Q: What does r2SCAN+D4 give for wurtzite MgO (space group P63mc) (+5.4% shear strain between [1-100] and [0001])?
A: The calculated VBM–CBM gap is 4.20 eV.
Experiment gives unstrained MgO (NaCl type, Fm-3m) a band gap of 8.0 eV.

Q: What does HSE06@PBE give for CdZnSSe (space group Pm, no. 6) (-1% uniaxial strain along [010])?
A: The calculated VBM–CBM gap is 1.80 eV.
Experiment gives Cd0.5Zn0.5S0.5Se0.5 (wurtzite, P63mc) a band gap of 2.45 eV (film, 300 K, optical transmission).

Task: estimate the PBE+D3(BJ) result for vanadium oxytrifluoride (space group P21/c, no. 14) (-0.75% biaxial strain in the (010) plane).
Answer: calculated VBM–CBM gap 3.30 eV

Task: estimate the PBEsol+D3(BJ) result for KLuS2 (space group R-3m) (+3% biaxial strain in the (10-10) plane, other dimensions held).
Answer: calculated VBM–CBM gap 1.99 eV
In experiments on KLuS2 (R-3m), the optical gap is 4.03 eV (at room temperature, by photoluminescence excitation, on Eu-doped single-crystalline platelets).

Q: What does GGA-PBEsol give for V2TiWO8 (space group C2/m, no. 12) (+3% uniaxial strain along [100])?
A: The calculated VBM–CBM gap is 0.00 eV.

Q: What does GGA-PBEsol give for Pb4S2SeTe (space group Cmmm, no. 65) (-1% uniaxial strain along [010])?
A: The calculated VBM–CBM gap is 0.00 eV.

Task: estimate the GGA-PBEsol result for RuCo2NiSi8 (space group Cm) (at 8 GPa).
Answer: calculated VBM–CBM gap 0.00 eV

Q: What does HSE give for a sheet of AgGaSSe?
A: The calculated VBM–CBM gap is 0.00 eV.

Task: estimate the GGA-PBEsol result for Hf2SnSiO8 (space group I-4m2).
Answer: calculated VBM–CBM gap 3.48 eV

Task: estimate the rSCAN result for potassium hexafluoromolybdate(III) (space group Fm-3m, no. 225) (at 15 GPa).
Answer: calculated VBM–CBM gap 2.50 eV

Task: estimate the RPBE result for AlCuNiCo (space group F-43m, no. 216) (remark: not the ground state).
Answer: calculated VBM–CBM gap 0.00 eV

Q: What does GGA-PBEsol give for Mo3Hf2C5 (space group R-3m, no. 166) (+1% biaxial strain in the (0001) plane)?
A: The calculated VBM–CBM gap is 0.00 eV.

Task: estimate the GGA-PBEsol result for Cd3SSe2 (space group R3, no. 146) (+3% biaxial strain in the (0001) plane, other dimensions held).
Answer: calculated VBM–CBM gap 0.55 eV

Task: estimate the r²SCAN result for AlScN2 (space group P3m1, no. 156).
Answer: calculated VBM–CBM gap 3.56 eV

Q: What does GGA-PBE give for wurtzite CuI (space group P63mc) (+1.6% uniaxial strain along [0001])?
A: The calculated VBM–CBM gap is 1.11 eV.
Experiment gives unstrained CuI (sphalerite, F-43m) a band gap of 3.06 eV (298 K).

Task: estimate the HSE result for ScTaO4 (space group P-4m2) (on the lattice of YTaO4).
Answer: calculated VBM–CBM gap 4.03 eV

Q: What does GFN1-xTB (tight binding) give for CSi9 (space group R3m, no. 160) (remark: doubtful: the gap is so narrow that the bands may be crossed or inverted)?
A: The calculated VBM–CBM gap is 0.14 eV.

Q: What does PBE+rVV10L give for tetragonal WSi2 (space group I4/mmm)?
A: The calculated VBM–CBM gap is 0.00 eV.
Experimentally, WSi2 (hexagonal, P6222) has a band gap of 0.4 eV (film, thermal gap from intrinsic region above 800 K, metastable phase, sheet resistivity vs temperature).

Task: estimate the GGA-PBEsol result for CdMnSe2 (space group R-3m) (-2.4% biaxial strain in the (0001) plane).
Answer: calculated VBM–CBM gap 0.00 eV

Task: estimate the PBEsol0 result for zinc metasilicate (space group Pbcm, no. 57).
Answer: calculated VBM–CBM gap 6.10 eV

Q: What does rev-vdW-DF2 give for HfSiP2Br2 (space group Pm, no. 6) (at 0.5 GPa)?
A: The calculated VBM–CBM gap is 0.00 eV.

Task: estimate the HSE result for La2YScO6 (space group Amm2) (at 5 GPa).
Answer: calculated VBM–CBM gap 4.88 eV

Task: estimate the LDA result for MnCrTe2 (space group Pnnm, no. 58) (-0.75% biaxial strain in the (001) plane).
Answer: calculated VBM–CBM gap 0.00 eV

Q: What does GW (G0W0 from PBE) give for PtPF (space group P3m1, no. 156) (at 2 GPa)?
A: The calculated VBM–CBM gap is 1.04 eV.

Task: estimate the HSE result for a two-dimensional structure of cadmium bromide.
Answer: calculated VBM–CBM gap 4.46 eV

Task: estimate the LDA result for NbMoS4 (space group P2/m).
Answer: calculated VBM–CBM gap 0.00 eV

Task: estimate the GW (G0W0 from PBE) result for alpha-tin monosulfide (space group Pnma, no. 62).
Answer: calculated VBM–CBM gap 1.04 eV
In experiments on it, the band gap is 1.11 eV (orthorhombic, single crystal, 77 K, indirect, optical absorption).

Task: estimate the GW (G0W0 from PBE) result for antifluorite rubidium sulfide.
Answer: calculated VBM–CBM gap 3.63 eV

Q: What does GGA-PBEsol give for SnGeTe2 (space group R-3m, no. 166) (-1% biaxial strain in the (11-20) plane) (remark: doubtful: the gap is so narrow that the bands may be crossed or inverted)?
A: The calculated VBM–CBM gap is 0.02 eV.

Task: estimate the HSE06@PBE result for CdNaHBr2 (space group Pmmm, no. 47) (on the lattice of NaZnHBr2).
Answer: calculated VBM–CBM gap 2.56 eV

Q: What does GGA-PBEsol give for Mo2WZrN4 (space group P2/m, no. 10) (+2% biaxial strain in the (010) plane)?
A: The calculated VBM–CBM gap is 0.00 eV.

Task: estimate the GGA-PBE result for MgPbGe2N4 (space group Cm) (at 2.5 GPa).
Answer: calculated VBM–CBM gap 1.24 eV